Calculated properties

[SevenNet-0+D3(BJ) (machine-learned potential)] YGaAlN3 [I4mm]: volume = 11.2 Å³/atom
[GFN1-xTB (tight binding)] SnSi4C5 [R3m], -1.6% uniaxial strain along [1-100]: calculated smallest direct gap = 2.868 eV
[r2SCAN] monoclinic W5TaN6 [No. 6], +1.6% biaxial strain in the (001) plane, other dimensions held: density of states within about 0.4 eV of the Fermi level = 0.450 states/eV per atom, energy relative to the unstrained cell = 13.02 meV/atom, mean in-plane stress, positive in tension = 12.42 GPa
[PBE] cubic Co4CrTi [No. 216], -1.5% biaxial strain in the (001) plane: volume = 11.9 Å³/atom
[PBE] rhombohedral SnMnSe3 [No. 146], -2% uniaxial strain along [0001]: mean transverse strain = 0.388 %
[PBE] cubic CuNi [No. 221] (remark: doubtful): net moment = 0.10 μB/atom
[PBEsol] hexagonal SnCu2Ag [No. 187], +1.6% biaxial strain in the (0001) plane: volume = 17.7 Å³/atom
[PET-MAD-S 1.6 (machine-learned potential)] trigonal Hg6S5Se [No. 156]: shear modulus (Hill average) = 13.09 GPa, Young's modulus (Hill average) = 36.27 GPa, elastic constant C11 = 70.54 GPa, elastic constant C12 = 46.21 GPa, elastic constant C13 = 38.68 GPa, elastic constant C33 = 84.68 GPa
[PBE] tetragonal Li6O2ClBr [No. 123], +3.6% uniaxial strain along [001]: volume = 12.4 Å³/atom
[PBEsol+D3] monoclinic Sb2STe2 [No. 8], at 6 GPa: calculated band gap = 0.00 eV
[r2SCAN] monoclinic Mn4SrBa3F16 [No. 8]: largest spin moment on one atom = 4.620 μB
[HSE06@PBE] orthorhombic Na2SiO3 [No. 36], +1.2% biaxial strain in the (010) plane: calculated band gap = 5.61 eV
[r2SCAN] FeSi-type RuSi [P213]: shear modulus (Hill average) = 113.6 GPa, Young's modulus (Hill average) = 291.1 GPa, elastic constant C11 = 323.6 GPa, elastic constant C12 = 171.2 GPa, elastic constant C44 = 148.5 GPa
[PBEsol] tetragonal ZnLiPO4 [No. 82]: mean electron mass = 0.53 m_e
[PBE] α-Si3N4 [No. 159], +1% biaxial strain in the (0001) plane: volume = 10.8 Å³/atom; vs measured: unstrained Si3N4 (P31c): volume = 10.49 Å³/atom (diffraction)
[Stillinger-Weber (force field)] rhombohedral Hg2Cd3Te5 [No. 160], -2% biaxial strain in the (100) plane: volume = 33.1 Å³/atom
[SevenNet-l3i5 (machine-learned potential)] rhombohedral InAlO3 [No. 161]: bulk modulus = 167 GPa
[HSE06@PBE] rhombohedral ZnCdS2 [No. 160], -1% biaxial strain in the (10-10) plane: calculated band gap = 2.39 eV
[PBE] Ge, sheet: density of states within about 0.2 eV of the Fermi level = 0.150 states/eV per atom, mean in-plane Young's modulus of the sheet = 49.13 N/m
[LDA] Ge7C [Pmn21]: volume = 18.9 Å³/atom
[PBEsol] TaNbP2 [Pmm2], +0.8% uniaxial strain along [010] (remark: doubtful): mean Fermi velocity = 3.319 10⁵ m/s
[PBEsol] Sn3Se4S2, sheet, -2% uniaxial strain in its plane, at right angles to a shortest lattice vector: electron affinity = 5.22 eV
[LDA] tetragonal PbMgO2 [No. 99]: hole mass (harmonic mean over directions) = 0.939 m_e
[LDA] zinc-blende AlP [F-43m], +1.6% biaxial strain in the (001) plane, other dimensions held: mean electron mass = 0.34 m_e
[PBEsol] baddeleyite-type HfO2: lattice constant a = 5.099 Å, lattice constant b = 5.174 Å, lattice constant c = 5.265 Å, density = 10.21 g/cm³, mean distance to the nearest neighbour = 2.073 Å, β of the conventional cell = 99.59 °; vs measured: a = 5.116, b = 5.172, c = 5.295 Å (on the paper's own axes), density = 10.108 g/cm³ (monoclinic, baddeleyite type, 298 K, X-ray density)
[MACE-MPA-0 (machine-learned potential)] orthorhombic IrPtGeSi [No. 31]: energy of formation = -0.57 eV/atom
[PET-OMAD-S (machine-learned potential)] cubic AuPt [No. 221]: energy of formation = 0.14 eV/atom
[r2SCAN+D3(BJ)] monoclinic Zn4CdMg3O8 [No. 6], +4.5% shear strain between [001] and [010]: hole mass (harmonic mean over directions) = 0.830 m_e
[PBEsol] FeScCl6, ultrathin sheet, +2% biaxial strain in its plane: mean distance to the nearest neighbour = 2.396 Å, height between the outermost atoms = 2.761 Å, shortest distance from Fe to its first shell of neighbours = 2.384 Å, longest distance from Fe to its first shell of neighbours = 2.384 Å
[LDA] Ga3Sb2P5 [Cm], on the lattice of Ga3Al2P5 (remark: doubtful: a control may not isolate what it is meant to, or may not be quite as described): calculated band gap = 0.00 eV
[PBEsol] monoclinic AlGaIn2O6 [No. 8] (remark: doubtful: the differences between the cells may be largely numerical noise or rounding): hole mass (harmonic mean over directions) = 7.135 m_e
[LDA] monoclinic SnSi2O6 [No. 5], +2% uniaxial strain along [100], other dimensions held: calculated smallest direct gap = 3.537 eV